Calculations on WVN (tungsten vanadium nitride) (space group C2/m, #12) with BLYP yield a density of states within about 0.2 eV of the Fermi energy of 0.614 states/eV per atom.
Calculations on dicobalt boride (space group I4/mcm, #140) with HSE06 hybrid DFT yield a density of states within about 0.2 eV of the Fermi energy of 0.202 states/eV per atom, a spin polarization near the Fermi level of -23.41 % and a maximum atom-resolved spin moment of 1.659 μB. Experimentally, it has an ordered moment of 0.8 μB (tetragonal CuAl2-type, for Co).